Simulation summary

Calculations on orthorhombic CdSiAsP (space group I2_12_12_1) with revM06 yield a computed minimum direct band gap of 3.065 eV.
Calculations on 10H-SiC (space group P3m1) with DFT (LDA) yield a computed minimum direct band gap of 3.071 eV. When SiC (3C, F-43m) is measured, the smallest direct gap is 6.0 eV (298 K).
Calculations on triclinic C14H12O8S4 (space group P-1) (ε_biax = -2% in the (001) plane) with HSE06+D3 yield a computed minimum direct band gap of 1.625 eV.
With DFT-PBEsol, we obtain for orthorhombic Ag2CdGeS2Se2 (space group Fmm2) (remark: doubtful: the gap is so narrow that the bands may be crossed or inverted) a computed minimum direct band gap of 0.041 eV.
Calculations on monoclinic C6H10S2 (space group P2_1/c) (ε_biax = +1.5% in the (001) plane) with DFT (LDA) yield a computed minimum direct band gap of 3.349 eV.
Calculations on beta-Mg2P2O7 (space group C2/m) with DFT-HSE06 yield a computed minimum direct band gap of 7.826 eV and a 50th-percentile optical transition energy of 15.24 eV.
With LDA+U, we obtain for cubic RbVBr6 (space group F-43m) a computed minimum direct band gap of 0.183 eV.
With SOGGA11-X, we obtain for rhombohedral Lu6TeO12 (space group R-3) a computed minimum direct band gap of 6.961 eV.
With HSE06+D3, we obtain for triclinic C10H7F2N3O (space group P-1) (under 2 GPa) a computed minimum direct band gap of 4.144 eV.
With HSE06+D3, we obtain for RuO4 (space group C2/c) (at 6 GPa) a computed minimum direct band gap of 3.620 eV.
With DFT-HSE06, we obtain for rhombohedral MgBe2Zn2S5 (space group R3m) (ε_biax = -2% in the (10-10) plane) a computed minimum direct band gap of 4.086 eV, a strain energy per atom of 7.723 meV/atom and a mean in-plane stress (negative in compression) of -3.266 GPa.
Calculations on LiNbCoAl (space group F-43m) (-1.6% uniaxial strain along [110]) with DFT-HSE06 yield a computed minimum direct band gap of 1.465 eV, a 50th-percentile optical transition energy of 2.879 eV, a strain energy per atom of 2.915 meV/atom and a uniaxial stress σ (positive in tension) of -4.427 GPa.
With DFT-r2SCAN, we obtain for tetragonal LaLuAl2O6 (space group P4/mmm) a computed minimum direct band gap of 3.976 eV.
Calculations on monoclinic HgSb2SeSCl2 (space group Cm) (ε_biax = +2% in the (100) plane) with DFT-r2SCAN yield a computed minimum direct band gap of 1.405 eV.
With DFT-r2SCAN, we obtain for tetragonal La2NP (space group P4/nmm) (remark: doubtful: the gap is so narrow that the bands may be crossed or inverted) a computed minimum direct band gap of 0.105 eV.
Calculations on orthorhombic V2O5 (space group Pnma) with DFT-HSE06 yield a computed minimum direct band gap of 3.692 eV and a 50th-percentile optical transition energy of 7.358 eV. As measured, V2O5 (Pmmn) has a smallest direct gap of 2.3 eV (powder, diffuse reflectance).
With DFT-HSE06, we obtain for monoclinic Sc4P2Se3 (space group C2/m) a computed minimum direct band gap of 1.464 eV.
With GW (G0W0@r²SCAN), we obtain for Al4Se4TeS (space group Pmm2) (+3% biaxial strain in the (100) plane, other dimensions held) a computed minimum direct band gap of 3.859 eV.
With HSE06+D3, we obtain for C24H18N6 (space group P-1) a computed minimum direct band gap of 0.633 eV.
With QSGW, we obtain for rhombohedral PbGe3Te4 (space group R3m) (under 1 GPa) a computed minimum direct band gap of 1.001 eV and a 50th-percentile optical transition energy of 2.398 eV.
With r²SCAN0, we obtain for rhombohedral Na3ScCl6 (space group R3) a computed minimum direct band gap of 6.937 eV.
Calculations on 3R-AgInO2 (under +1.2% shear between [11-20] and [0001]) with mBEEF yield a computed minimum direct band gap of 1.573 eV. In experiments on unstrained AgInO2 (3-layer polytype, R-3m), the smallest direct gap is 3.0 eV (powder, diffuse reflectance).
Calculations on orthorhombic K2PdBr3Cl (space group Amm2) with DD-r²SCANH yield a computed minimum direct band gap of 4.372 eV and a 50th-percentile optical transition energy of 12.04 eV.
With rVV10, we obtain for monoclinic C3H3IN2O3 (space group P2_1/m) a computed minimum direct band gap of 2.588 eV.